[CHGNet 0.3.0 (machine-learned potential)] LiCoSi2O6 (R3) (remark: without LO-TO splitting): top optical phonon = 757 cm⁻¹
[PET-OMat-S (machine-learned potential)] VMnIrNi (Pmmm) (remark: without LO-TO splitting): top optical phonon = 254 cm⁻¹
[DFT-PBEsol] RhCo2Ni2Al5 (P4/mmm) (remark: without LO-TO splitting): top optical phonon = 403 cm⁻¹
[DFT-PBEsol] B2S3 (P3121) (remark: without LO-TO splitting): top optical phonon = 964 cm⁻¹
[DFT-PBEsol] rocksalt ScN (Fm-3m), +1% (001) biaxial strain (remark: without LO-TO splitting): top optical phonon = 324 cm⁻¹ [experiment: ScN (Fm-3m): highest zone-centre phonon 340.7 cm⁻¹ (film, spectroscopic ellipsometry)]
[MACE-MPA-0 (machine-learned potential)] ZrTaGaC (P3m1) (remark: without LO-TO splitting): top optical phonon = 478 cm⁻¹
[HSE06+D3] C4H4O2 (P-1), at 2 GPa (remark: without LO-TO splitting): top optical phonon = 3160 cm⁻¹
[DFT-PBEsol] ZrTiO4 (P-421m), +2% uniaxial strain along [001], other dimensions held (remark: without LO-TO splitting): top optical phonon = 764 cm⁻¹ [experiment: unstrained ZrTiO4 (zirconium titanate, Zr/Ti disordered, Pbcn): highest zone-centre phonon 790 cm⁻¹ (powder, Raman spectroscopy)]
[PET-OMAD-S (machine-learned potential)] PbMg2Se2Te (P3m1) (remark: without LO-TO splitting): top optical phonon = 274 cm⁻¹
[DFT-PBEsol] CsCl-type RuGa, +1.5% (001) biaxial strain (remark: without LO-TO splitting): top optical phonon = 217 cm⁻¹
[MACE-MPA-0 (machine-learned potential)] Ti3Co8Al (P3m1) (remark: without LO-TO splitting): top optical phonon = 365 cm⁻¹
[DFT (LDA)] IrRhZnGa (F-43m) (remark: without LO-TO splitting): top optical phonon = 238 cm⁻¹
[PET-OMat-S (machine-learned potential)] Mg2ZnAl (P4mm) (remark: without LO-TO splitting): top optical phonon = 241 cm⁻¹
[PET-OMAD-S (machine-learned potential)] HgMg2S2Te (P3m1) (remark: without LO-TO splitting): top optical phonon = 364 cm⁻¹
[SevenNet-l3i5 (machine-learned potential)] SrCdS2O8 (R-3) (remark: without LO-TO splitting): top optical phonon = 1096 cm⁻¹
[DFT-PBEsol] ordered TiGa0.75Al0.25 (Pmm2) (remark: without LO-TO splitting): top optical phonon = 400 cm⁻¹